First-principles data

## LiAlSe2 (R-3m)
DFT-LDA results
a-axis lattice constant: 3.636 Å
c: 18.72 Å

## PbSbAsO$_{6}$ (P$\bar{3}$1c, no. 163)
DFT-LDA results
remark: doubtful: it includes the strain energy of another functional's geometry
formation enthalpy: -1.7 eV/atom

## TaVF (Cm), (010) surface, 6.1 Å film
DFT-LDA results
average nearest-neighbor distance: 2.084 Å
vertical distance between the film's topmost and bottommost nuclei: 5.991 Å
smallest interatomic separation: 2.042 Å

## Pb5S4Se (R-3m)
DFT (PBE) results
remark: doubtful: it includes the strain energy of another functional's geometry
formation enthalpy: -0.6 eV/atom

## InGa$_{4}$As$_{4}$Sb (R3m, no. 160), (11$\bar{2}$0) surface plane, 4.1 Å thin film
HSEsol results
theoretical smallest direct gap: 2.248 eV

## Ga$_{2}$InN$_{3}$ (P$\bar{3}$m1, no. 164), substitutional Cd impurity at the In site ($\mathrm{Cd_{In}}$), on 1 of 4 sublattice sites
DFT (PBE) results
remark: doubtful: the moment doesn't fit the electron count, so bands are partly filled on this k-mesh
theoretical HOMO-LUMO energy gap ΔE$_{HL}$: 0.000 eV

## Al$_{3}$GaSb$_{3}$Bi (Pmm2, no. 25), substitutional Si impurity at the Al site ($\mathrm{Si_{Al}}$) (next to 1 Bi and 3 Sb), on 1 of 12 sublattice sites
DFT (r2SCAN) results
a-axis lattice constant: 4.396 Å
b-axis lattice constant: 8.817 Å
c: 6.230 Å
mean dopant-site bond length (CN = 4): 2.666 Å
relative change in volume per atom: 0.705 %

## wurtzite aluminum nitride
DFT (PBE) results
theoretical smallest direct gap: 4.006 eV
observed: band gap 6.2 eV (2H, 300 K)

## zinc-blende indium phosphide (F$\bar{4}$3m, no. 216), (110) surface plane, 4.2 Å thin film
DFT (r2SCAN) results
ionization potential (IP): 5.6 eV
observed: ionisation energy 5.85 eV ((110) face, photoemission)

## VSnSe$_{4}$ (P2/m, no. 10), substitutional Br impurity at the Se site ($\mathrm{Br_{Se}}$) (next to 2 Sn and 1 V), 6.25% Br substitution
rev-vdW-DF2 results
remark: doubtful: the cells may differ in a second way, such as a distortion that only some of them made, so their differences needn't come from the stated change
DOS near E$_{F}$ (about ±0.4 eV): 0.494 states/eV per atom
spin polarization around the Fermi energy: 11.54 %
total spin magnetic moment of the cell: 0.793 μ_B
maximum atom-resolved spin moment: 0.884 μ_B

## HfNbC$_{2}$ (P4/mmm, no. 123), (110) surface plane, 6.8 Å thin film
DFT (r2SCAN) results
specific surface energy: 1.6 J/m2

## Zn2SSe (R3m), (11-20) surface, 4.0 Å film
DFT (PBE) results
ionization potential (IP): 6.0 eV

## boron nitride, neutral N vacancy ($\mathrm{V_{N}}$) in a sheet, calculated in a cell of 32 atoms
MS2 results
total spin magnetic moment of the cell: 1 μ_B
maximum atom-resolved spin moment: 0.091 μ_B

## Ni$_{2}$InBi (Pmn2$_{1}$, no. 31), (100) surface plane, 4.0 Å thin film
optB88-vdW results
specific surface energy: 0.9 J/m2

## rutile vanadium dioxide, (001) surface plane, 4.3 Å thin film
DFT (PBE) results
work function: 4.9 eV
observed: VO2 (P21/c): work function 4.81 eV

## HfTi3N4 (Cmmm), O substituting for N (next to 1 Hf and 5 Ti), 6.25% O
DFT (r2SCAN) results
DOS near E$_{F}$ (about ±0.4 eV): 0.402 states/eV per atom

## La$_{2}$SSe$_{2}$ (P$\bar{6}$m2, no. 187), neutral La vacancy ($\mathrm{V_{La}}$) (3-fold site), relative to the pure elements, supercell of 35 atoms
MACE-MPA-0 (machine-learned potential) results
defect formation enthalpy ΔH$_{f}$: 5.2 eV

## tungsten diselenide, neutral W vacancy ($\mathrm{V_{W}}$) in a sheet, 36-atom cell, W-rich growth conditions
SevenNet-0 (machine-learned potential) results
defect formation enthalpy ΔH$_{f}$: 2.5 eV

## Na$_{2}$LiGa$_{3}$S$_{3}$Se$_{3}$ (P31m, no. 157)
r2SCAN+D4 results
remark: doubtful: it includes the strain energy of another functional's geometry
formation enthalpy: -0.9 eV/atom

## Ga$_{2}$AlAs$_{3}$ (Imm2, no. 44), (010) surface plane, 6.0 Å thin film
optB88-vdW results
ionization potential (IP): 5.4 eV

## ScInN$_{2}$ (P3m1, no. 156)
PET-OMAD-S (machine-learned potential) results
formation enthalpy: -0.9 eV/atom

## hexagonal cadmium selenide
DFT (PBE) results
V/N: 30 Å3/atom
observed: volume 28.05 Å³/atom (diffraction)

## CrCo (P4/mmm, no. 123), (110) surface plane, 6.9 Å thin film
DFT (PBEsol) results
remark: doubtful
work function: 4.8 eV

## copper(II) selenide (Pmmn, no. 59), 2D form, 2-layer slab
r2SCAN+rVV10 results
work function: 5.1 eV

## In$_{3}$Ga$_{2}$P$_{2}$As$_{3}$ (Imm2, no. 44)
HSE06@PBE results
theoretical band gap: 0.8 eV

## HfNb$_{2}$CN$_{2}$ (Immm, no. 71), (001) surface plane, 4.7 Å thin film
DFT (PBEsol) results
average nearest-neighbor distance: 2.157 Å
vertical distance between the film's topmost and bottommost nuclei: 3.079 Å
smallest interatomic separation: 2.113 Å

## Li$_{3}$InGa (R3m, no. 160), (11$\bar{2}$0) surface plane, 6.8 Å thin film
PET-OMAD-S (machine-learned potential) results
specific surface energy: 0.7 J/m2

## zinc-blende ZnS (F$\bar{4}$3m, no. 216), (110) surface plane, 7.6 Å thin film
hybrid DFT (HSE06) results
theoretical smallest direct gap: 3.723 eV
observed: bulk ZnS (sphalerite, F-43m): band gap 3.54 eV (298 K)

## Li$_{2}$TaNbO$_{6}$ (Amm2, no. 38), (010) surface plane, 13.1 Å thin film
DFT (PBEsol) results
conduction band minimum below the vacuum level: 4.3 eV

## InAlO$_{3}$ (Cm, no. 8)
LAK results
conduction-band effective mass: 0.30 m0

## Al$_{5}$GaN$_{6}$, film, in (10$\bar{1}$0) orientation,, approximately 9 Å in thickness, {11-20}-oriented in the parent hexagonal frame, boron in place of the outermost aluminum
optB88-vdW results
conduction band minimum below the vacuum level: 3.1 eV

## ZnHgS2 (Cm)
DFT (PBE) results
hole eff. mass (directional harmonic avg.): 0.212 m0